[SCAN] WTiC2, slab cut parallel to the (11-20) plane, about 8 Å thick ({110} on the underlying cubic axes), with Hf for the outermost Ti: work function = 4.05 eV
[MACE-MPA-0 (machine-learned potential)] HfTaC2 [R-3m], neutral antisite Hf on the Ta sublattice (HfTa), 28-atom cell, from the pure elements: formation energy = -0.57 eV
[vdW-DF] AlSb [F-43m], neutral antisite Al on the Sb sublattice (AlSb), 32-atom cell, Al-rich (remark: doubtful: it includes the strain energy of another functional's geometry): formation energy = 1.29 eV
[GGA-PBE] Mg2AsH [P4/mmm]: density of states within about 0.4 eV of the Fermi level = 0.066 states/eV per atom
[GGA-PBE] α-quartz SiO2 [P3221]: formation energy = -2.69 eV per atom; vs observed: formation enthalpy -910.9 kJ/mol (298 K, Kubaschewski thermochemical tables)
[SCAN] HfTa2W3C6 [Pm]: density of states within about 0.4 eV of the Fermi level = 0.342 states/eV per atom
[LDA] HfTi3 [P4/mmm], (110) surface, 10.6 Å film (remark: doubtful: it includes the strain energy of another functional's geometry): surface energy = 1.92 J/m²
[GGA-PBE] W2GeSi3 [P4mm]: volume = 14.1 Å³ per atom